Simulation summary

crystal, symmetry, system, observed, functional, remark, result
Sn2CuAg5, P2_1/m, -1.2% axial strain in the [001] direction, -, PET-OMat-S (machine-learned potential), -, volume per atom 18.6 Å^3/atom
titanium orthosilicate (TiSiO4), P6_3mc, -, -, SevenNet-0 (machine-learned potential), -, formation energy -2.96 eV per atom
Ge3Sb2S3Te3, Cm, "(100) biaxial strain, ε = -1.5%", -, r²SCAN, -, lattice parameter a 13.09 Å; b lattice parameter 5.801 Å; c lattice constant 8.767 Å; theoretical density 5.096 g/cm^3; avg. NN distance rNN 2.564 Å; smallest first-neighbour distance of tellurium 2.730 Å
Al4HfZrC5, R3m, -, -, SevenNet-0 (machine-learned potential), -, shear modulus (VRH average) 102.8 GPa; Young's modulus (Voigt–Reuss–Hill average) 256.6 GPa; stiffness matrix element C11 331.5 GPa; stiffness matrix element C12 133.5 GPa; stiffness matrix element C13 73.89 GPa; stiffness matrix element C33 311.3 GPa
talmessite (MgCa2H4As2O10), -, -, -, GGA-PBEsol, -, volume per atom 10.4 Å^3/atom
Sr2OCl2, Cmmm, at a pressure of 6 GPa, -, revPBE, -, average electron effective mass 0.65 m_0
Bi4SnTe7, P-3m1, "(0001) biaxial strain, ε = -0.75%", -, GFN1-xTB (tight binding), -, "strain energy 0.526 meV/atom; average in-plane normal stress (+ tensile, − compressive) -0.387 GPa"
AlTa4C3 MAX phase, -, "(0001) biaxial strain, ε = +2.4%", "unstrained AlTa4C3 (P63/mmc): volume = 12.64 Å³/atom (293 K, diffraction)", r²SCAN, -, volume per atom 13.2 Å^3/atom
Mn3Ge, Pm-3m, -, "a = 3.802 Å (powder, X-ray Rietveld refinement)", GGA-PBE, -, theoretical density 8.126 g/cm^3; avg. NN distance rNN 2.579 Å; lattice parameter a 3.647 Å; mean distance between the manganese site and the 12 closest atoms 2.579 Å
chromium(II) fluoride (CrF2), P2_1/c, -, -, GGA-PBE, -, average electron effective mass 2.53 m_0
ScBP2, P-3m1, -, -, r2SCAN+rVV10, -, "near-Fermi-level density of states (DOS, window half-width ≈ 0.2 eV) 0.238 states/eV per atom"
Sn2Ge2SSe3, Pm, -, -, GW (G₀W₀@PBE), -, theoretical electronic band gap 0.77 eV
NbTaK2O6, Fm-3m, -, -, GGA-PBEsol, -, formation energy -2.70 eV per atom
NiZrSi2, P4/mmm, using the TiNiSi2 cell parameters, -, LAK, -, "near-Fermi-level density of states (DOS, window half-width ≈ 0.2 eV) 0.387 states/eV per atom; Fermi-surface average of vF 5.355 10⁵ m/s; largest local magnetic moment (spin contribution) 0.000 μB"
W2SSe3, P-3m1, P-3m1 order with 20% unlike pairs, -, PET-OMat-S (machine-learned potential), doubtful: it includes the strain energy of another functional's geometry, formation energy -0.60 eV per atom
cubic STO, Pm-3m, "(110) biaxial strain, ε = -2.4%", -, GGA-PBE, -, "strain energy 16.99 meV/atom; average in-plane normal stress (+ tensile, − compressive) -9.384 GPa"
FeHgF5, C2/c, -, -, r²SCAN, -, magnetization M 0.00 Bohr magnetons per atom
Ga2In2N3As, Cm, -, -, DFT-LDA, -, DOS at EF 0.114 states/eV per atom
Sn2TiS6, P-3m1, "(0001) biaxial strain, ε = -1.6%", -, PBE+D3(BJ), -, average electron effective mass 0.83 m_0
In4P2AsSb, P-42m, -, -, MACE-MPA-0+D3(BJ) (machine-learned potential), -, formation energy -0.12 eV per atom
Ga2Al2BP5, R3m, -, -, PET-OMat-S+D3(BJ) (machine-learned potential), -, B0 95 GPa
MoWSTe3, P3m1, +2% axial strain in the [1-100] direction, -, rVV10, -, volume per atom 24.6 Å^3/atom
In3ScB3, R3m, "under biaxial strain of +4.5% in the (0001) plane, other dimensions fixed", -, PET-OMat-S (machine-learned potential), -, "strain energy 36.49 meV/atom; average in-plane normal stress (+ tensile, − compressive) 5.005 GPa"
Al3GaSb2As2, Pm, +2% axial strain in the [010] direction, -, GGA-PBEsol, without LO-TO splitting, highest-frequency Γ mode without LO–TO splitting 348 cm^-1